{"formula": "Tl2NbBr2I4", "sg": "No. 139", "xc": "SevenNet-0 (machine-learned potential)", "remark": "doubtful: it relaxed to a cell whose proportions differ from the given one's by over 8%; without LO-TO splitting", "highest-frequency Γ mode without LO–TO splitting [cm^-1]": 236}
{"formula": "RaPdCl6", "sg": "No. 166", "xc": "BEEF-vdW", "remark": "without LO-TO splitting", "highest-frequency Γ mode without LO–TO splitting [cm^-1]": 288}
{"formula": "Zn2SnGeO6", "sg": "No. 146", "xc": "rigid-ion Morse (force field)", "remark": "without LO-TO splitting", "highest-frequency Γ mode without LO–TO splitting [cm^-1]": 842}
{"formula": "Co4Al3Si", "sg": "No. 146", "xc": "DFT-HSE06", "remark": "without LO-TO splitting", "highest-frequency Γ mode without LO–TO splitting [cm^-1]": 440}
{"formula": "α-cristobalite SiO2", "xc": "DFT-PBEsol", "remark": "without LO-TO splitting", "highest-frequency Γ mode without LO–TO splitting [cm^-1]": 1184, "lab value": "highest zone-centre phonon 1196 cm⁻¹ (powder, infrared spectroscopy)"}
{"formula": "NdMgPO", "sg": "No. 166", "xc": "MACE-MPA-0 (machine-learned potential)", "remark": "without LO-TO splitting", "highest-frequency Γ mode without LO–TO splitting [cm^-1]": 448}
{"formula": "SnSe", "case": "nanosheet, +3% in-plane biaxial strain", "xc": "SevenNet-0 (machine-learned potential)", "remark": "without LO-TO splitting", "highest-frequency Γ mode without LO–TO splitting [cm^-1]": 161}
{"formula": "CrCu5", "sg": "No. 65", "xc": "MACE-MPA-0 (machine-learned potential)", "remark": "without LO-TO splitting", "highest-frequency Γ mode without LO–TO splitting [cm^-1]": 238}
{"formula": "TiRh4In3", "sg": "I4/mmm", "xc": "MACE-MPA-0 (machine-learned potential)", "remark": "doubtful: it relaxed to a cell whose proportions differ from the given one's by over 8%; without LO-TO splitting", "highest-frequency Γ mode without LO–TO splitting [cm^-1]": 206}
{"formula": "LaLu5Ru4Ni2", "sg": "No. 139", "xc": "DFT-HSE06", "remark": "without LO-TO splitting", "highest-frequency Γ mode without LO–TO splitting [cm^-1]": 175}
{"formula": "Pt2CuAl", "sg": "No. 47", "xc": "DFT-PBEsol", "remark": "without LO-TO splitting", "highest-frequency Γ mode without LO–TO splitting [cm^-1]": 298}
{"formula": "Eu2ZnH6", "sg": "No. 164", "xc": "DFT-PBEsol", "remark": "without LO-TO splitting", "highest-frequency Γ mode without LO–TO splitting [cm^-1]": 1224}
{"formula": "WPd", "sg": "P4/nmm", "xc": "PET-MAD-S 1.6 (machine-learned potential)", "remark": "without LO-TO splitting", "highest-frequency Γ mode without LO–TO splitting [cm^-1]": 186}
{"formula": "ZnSe", "xc": "DFT-PBEsol", "remark": "without LO-TO splitting", "highest-frequency Γ mode without LO–TO splitting [cm^-1]": 210, "lab value": "highest zone-centre phonon 205 cm⁻¹ (zinc blende, powder, 300 K, Raman scattering)"}
{"formula": "GeSi5", "sg": "No. 164", "xc": "GFN1-xTB (tight binding)", "remark": "without LO-TO splitting", "highest-frequency Γ mode without LO–TO splitting [cm^-1]": 445}
{"formula": "DyMoO4", "sg": "No. 141", "xc": "MACE-MPA-0 (machine-learned potential)", "remark": "without LO-TO splitting", "highest-frequency Γ mode without LO–TO splitting [cm^-1]": 815}